- KScO2 (R-3m), +3% uniaxial strain along [1-100]: LDA energy relative to the unstrained cell 7.771 meV/atom, uniaxial stress, positive in tension 6.324 GPa
- trigonal Al₆PN₅ (P31m): PBEsol energy of formation -1.21 eV per atom
- rhombohedral AgNiAl₂ (R3m): PET-OMat-S (machine-learned potential) energy of formation -0.08 eV per atom
- rhombohedral In₂PBr (R3m): PBE+D3(BJ) energy of formation -0.23 eV per atom
- orthorhombic ZrWGe₂Si₂ (Amm2): PBE energy of formation -0.21 eV per atom
- tetragonal PtCoNiSi₆ (I4mm): r2SCAN computed band gap 0.00 eV
- Pb3ZrTi2O9 (P4mm), -0.75% biaxial strain in the (001) plane: SevenNet-l3i5 (machine-learned potential) energy relative to the unstrained cell 0.552 meV/atom, mean in-plane stress, positive in tension -0.842 GPa
- AgCrSe2 (R3m): LDA volume 19.7 Å³ per atom [experiment: volume = 20.66 Å³/atom (4 K, diffraction)]
- tetragonal Li₃Co₄O₄F₃ (I4/mmm), (001) biaxial strain, ε = +2%: LDA net moment 0.85 μB per atom
- tetragonal PbZnTe₂ (P4̄m2): PBEsol energy of formation -0.18 eV per atom
- orthorhombic InGaSeTe (Ima2), (001) biaxial strain, ε = -3.6%: PBEsol energy relative to the unstrained cell 14.38 meV/atom, mean in-plane stress, positive in tension -2.403 GPa
- Co6PtNi (P-6m2), -0.8% uniaxial strain along [0001]: PBEsol volume 11.0 Å³ per atom
- zinc blende CdTe (F4̄3m), +3.6% strain along the [001] axis, no transverse cell relaxation: PBE+D3(BJ) computed band gap 0.61 eV [experiment: unstrained CdTe (F-43m): band gap = 1.5 eV (bulk)]
- rhombohedral InAlO₃ (R3̄c): PBEsol lowest optical phonon at the zone centre (negative if imaginary) -139.0 cm⁻¹, mean electronic relative permittivity 4.537, long-wavelength refractive index (mean over directions) 2.130
- Si-II, +2.4% [110] uniaxial strain: GFN1-xTB (tight binding) volume 17.0 Å³ per atom [experiment: unstrained Si (Fd-3m): volume = 20.02 Å³/atom (300 K, diffraction)]
- monoclinic HfTi₃Si₂Ge₂ (Pm), at 3 GPa: MACE-MPA-0 (machine-learned potential) volume 15.7 Å³ per atom